## GeC2N4 [Pn-3m, No. 224]
TPSS results
calculated band-gap energy: 4.60 eV

## Al5P2As2Sb [R3m, No. 160], (11-20) surface plane, 8.0 Å thick film
hybrid DFT (HSE06) results
calculated band-gap energy: 1.51 eV

## TaSe2 [C2/m, No. 12]
HSE12 results
calculated band-gap energy: 0.00 eV
observed: TaSe2 (P63/mmc): band gap = 0 eV (a metal, no gap)

## Ca2LaTaO6 [C2/m, No. 12]
DFT (PBEsol) results
calculated band-gap energy: 3.41 eV

## Ag8In [I4/mmm, No. 139], (100) surface plane, 17.3 Å thick film
HSEsol results
calculated band-gap energy: 0.00 eV

## Pd8InAl2 [C2/m, No. 12], (100) surface plane, 19.3 Å thick film
hybrid DFT (HSE06) results
calculated band-gap energy: 0.00 eV

## VWGeSi3 [Amm2, No. 38], (010) surface plane, 4.5 Å thick film
DFT (PBEsol) results
calculated band-gap energy: 0.00 eV

## Mg2Cd3Te5 [Imm2, No. 44], (100) surface plane, 4.6 Å thick film
HISS results
calculated band-gap energy: 3.39 eV
observed: Cd0.6Mg0.4Te (alloy, F-43m): band gap = 2.35 eV (film, 5 K)